Computed values

Calculations on VSiSb [P4/nmm] with r2SCAN yield a mean atomic volume of 16.3 Å³ per atom.
Calculations on Cu3SrS3O [Pm, monoclinic] with r2SCAN+D3(BJ)-ATM yield a mean atomic volume of 19.0 Å³ per atom.
Calculations on Zn2HgS2Se [Cm, monoclinic] with vdW-DF3-opt1 yield a mean atomic volume of 22.3 Å³ per atom.
Calculations on LiNCO [Cmcm, orthorhombic] with r2SCAN yield a mean atomic volume of 10.8 Å³ per atom.
With r2SCAN, we obtain for Al2InN3 [P3m1, trigonal] (biaxial ε∥ = +2.25%, (10-10) plane) a mean atomic volume of 12.4 Å³ per atom.
Calculations on NbTaAs4 [P1, triclinic] with GAM yield a mean atomic volume of 17.9 Å³ per atom.
Calculations on ilmenite CdSnO3 [R-3] with r2SCAN+D3(BJ) yield a mean atomic volume of 12.9 Å³ per atom.
Calculations on Ti3Sc [P6_3/mmc, hexagonal] with CHGNet 0.3.0 (machine-learned potential) yield a mean atomic volume of 18.6 Å³ per atom.
With PET-MAD-S 1.6 (machine-learned potential), we obtain for CuPt [P4/nmm, tetragonal] a mean atomic volume of 13.5 Å³ per atom.
Calculations on KNbSe3 [R-3] with r2SCAN yield a mean atomic volume of 29.2 Å³ per atom.
With HSE06+D3(BJ), we obtain for PbSn5As6 [Cm, monoclinic] a mean atomic volume of 26.1 Å³ per atom.
With HISS, we obtain for Zr3SiSe [Cmcm, orthorhombic] (biaxial ε∥ = +0.8%, (001) plane) a mean atomic volume of 20.6 Å³ per atom.
With WC, we obtain for AgMgSr [I4/mmm, tetragonal] a mean atomic volume of 27.5 Å³ per atom.
Calculations on Au2CuY [I4/mmm, tetragonal] with HSE06 yield a mean atomic volume of 19.3 Å³ per atom.
With LDA, we obtain for Ag2CsF3 [Immm, orthorhombic] a mean atomic volume of 17.3 Å³ per atom.
With PBEsol, we obtain for ZnMg2SSe2 [Cmc2_1, orthorhombic] a mean atomic volume of 23.6 Å³ per atom.
With r2SCAN+D3(BJ), we obtain for Bi2OS2 [P4/nmm, tetragonal] a mean atomic volume of 21.7 Å³ per atom.
With HSE06, we obtain for InGaAl4N4P2 [Cm] a mean atomic volume of 14.4 Å³ per atom.
With r2SCAN+SOC, we obtain for Ti4CuAl5 [P-6m2] a mean atomic volume of 15.9 Å³ per atom.
Calculations on SnSrSeTe [Pmm2, orthorhombic] with optB88-vdW yield a mean atomic volume of 33.4 Å³ per atom.
Calculations on AlGa2N3 [I-4m2, tetragonal] (at 7.5 GPa) with PET-OMAD-S (machine-learned potential) yield a mean atomic volume of 10.7 Å³ per atom.
With WC, we obtain for Ge3TiO8 [Pmmm, orthorhombic] a mean atomic volume of 9.9 Å³ per atom.
Measurements on unstrained HfSiO4 (I41/amd) find a volume of 10.73 Å³/atom (diffraction). With PBEsol, we obtain for HfSiO4 [I4_1/amd, tetragonal] (biaxial ε∥ = -2%, (110) plane) a mean atomic volume of 10.6 Å³ per atom.
Calculations on TaHfCSb [P6_3mc, hexagonal] with LDA yield a mean atomic volume of 15.9 Å³ per atom.